PBEsol predicts that monoclinic ordered W0.5Mo0.5 (P2/m, #10) (ε_biax = +2% in the (001) plane) has a longest Mo bond length in the first coordination shell of 2.778 Å and a strain perpendicular to the (001) plane of -1.657 %.

revPBE gives tetragonal perovskite PbTiO3 ([001] axis strained by +1.6%, remaining dimensions unchanged) a strain energy of 0.210 meV per atom and a uniaxial stress (+ tensile, − compressive) of 0.671 GPa.

PBE predicts that tetragonal GaAl3P2Sb2 (P-4m2, #115) has a volume of 25.1 Å³ per atom.

r²SCAN gives trigonal WMo2N3 (P-3m1, #164) ([0001] axis strained uniaxially by -1%) a mean transverse strain ε_trans of 0.289 %.

PBEsol predicts that trigonal GaAl2 (P-3m1, #164) has a formation energy from the elements of 0.01 eV/atom.

PBEsol predicts that GaAlP2 (R3m) (+3% biaxial strain in the (0001) plane) has a volume of 21.2 Å³ per atom.

RPBE predicts that trigonal SrMn2SbBi (P3m1, #156) has a net magnetization of 0.00 Bohr magnetons per atom.

PBEsol predicts that Sc2GaAlO6 (R3) has a lattice parameter along the a axis of 5.123 Å, a lattice constant c of 13.47 Å, a mass density of 4.600 g cm⁻³ and an average nearest-neighbor distance ⟨d_NN⟩ of 1.938 Å.

As measured, Cd0.5Zn0.5S0.5Se0.5 (wurtzite, P63mc) has a band gap of 2.45 eV (film, 300 K, optical transmission). GLLB-SC gives trigonal CdZnSSe (P3m1, #156) a computed bandgap of 1.43 eV.

MACE-MPA-0 (machine-learned potential) predicts that rhombohedral YScO3 (R3c, #161) (remark: without LO-TO splitting) has a highest-frequency Γ mode without LO–TO splitting of 606 1/cm.

LDA predicts that rhombohedral Cs2ZnSeSO6 (R-3m, #166) (+1% (0001) biaxial strain, out-of-plane dimension fixed) has a strain energy of 1.993 meV per atom and a ⟨σ_∥⟩ (tension positive) of 1.943 GPa.

PBEsol predicts that PdCoOS (R3m) (+2% biaxial strain in the (11-20) plane, other dimensions held) has an average electron speed at the Fermi level of 2.506 10⁵ m/s, a strain energy of 13.88 meV per atom and a ⟨σ_∥⟩ (tension positive) of 8.601 GPa.

SevenNet-0 (machine-learned potential) gives Pt8GeSi7 (Pm) a volume of 15.7 Å³ per atom.

PBE gives a sheet of ordered GaSe0.5S0.5 (uniaxial ε = -1% along the shortest lattice translation) (remark: doubtful) an EA of 3.83 eV.

rigid-ion Morse (force field) predicts that protoenstatite (MgSiO3) (ε_biax = -1.5% in the (010) plane) has a strain energy of 3.372 meV per atom and a ⟨σ_∥⟩ (tension positive) of -3.321 GPa.

LDA gives trigonal PbTiBr6 (P312, #149) a formation energy from the elements of -1.37 eV/atom.

PBE predicts that tetragonal Ni2PCl (P-4m2, #115) (ε_biax = +3% in the (001) plane) (remark: without LO-TO splitting) has a highest-frequency Γ mode without LO–TO splitting of 462 1/cm.

Stillinger-Weber (force field) predicts that rhombohedral ordered CdS0.6Se0.4 (R3m, #160) (ε_biax = -1% in the (0001) plane) has a volume of 25.6 Å³ per atom.

MACE-MPA-0 (machine-learned potential) gives Y2TaNO8 (Cm) a formation energy from the elements of -2.30 eV/atom.

r2SCAN+D3(BJ) predicts that monoclinic ZrSn2S6 (C2/m, #12) (ε_biax = -1.5% in the (001) plane) has a strain energy of 5.377 meV per atom and a ⟨σ_∥⟩ (tension positive) of -2.482 GPa.

revPBE+D3(BJ) predicts that orthorhombic B3P2Sb (Imm2, #44) has a volume of 13.0 Å³ per atom.

PBEsol predicts that tetragonal SiIn (I-4m2, #119) (under 0.5 GPa pressure) has a volume of 20.5 Å³ per atom.

PBEsol gives a sheet of GeBi2Te4 an EA of 4.22 eV.

optB88-vdW predicts that L1₁-ordered PtCu has a density of states N(E) averaged over approximately E_F ± 0.2 eV of 0.417 states/eV per atom and an average electron speed at the Fermi level of 7.548 10⁵ m/s.

PBE gives tetragonal Ba2SrTi3O9 (P4/mmm, #123) ([001] axis strained uniaxially by +1%) a mean transverse strain ε_trans of -0.252 %.

Experimentally, PdAs2 (Pa-3) has a volume of 17.87 Å³/atom (diffraction). PBE+D3(BJ) predicts that tetragonal PdAs2 (I4/mmm, #139) has a volume of 17.0 Å³ per atom.

r²SCAN gives orthorhombic Mn2PtGa (Pmmm, #47) a net magnetization of 0.00 Bohr magnetons per atom.

LDA gives A15 Nb3Pt (ε_biax = +3% in the (111) plane) a density of states N(E) averaged over approximately E_F ± 0.2 eV of 1.229 states/eV per atom.

LDA gives Ti3VO8 (P-4m2) (+1.5% uniaxial strain along [001]) (remark: doubtful: the average over energy may be far from the value at the Fermi level itself, and can even change the other way) a density of states N(E) averaged over approximately E_F ± 0.4 eV of 0.247 states/eV per atom and a spin polarization near the Fermi level of 83.84 %.

PBEsol gives double perovskite LiLa2TaO6 (ε_biax = +1% in the (001) plane) (remark: doubtful) a hole effective mass (harmonic mean over directions) of 2.071 m0.

PBE+D3(BJ)+SOC predicts that a sheet of InS (uniaxial ε = -2.4% along the shortest lattice translation) has a strain energy of 3.237 meV per atom and a uniaxial stress (tension positive) of -1.351 N/m.

r²SCAN gives trigonal Ru2PtNi (P3m1, #156) an average electron speed at the Fermi level of 3.301 10⁵ m/s.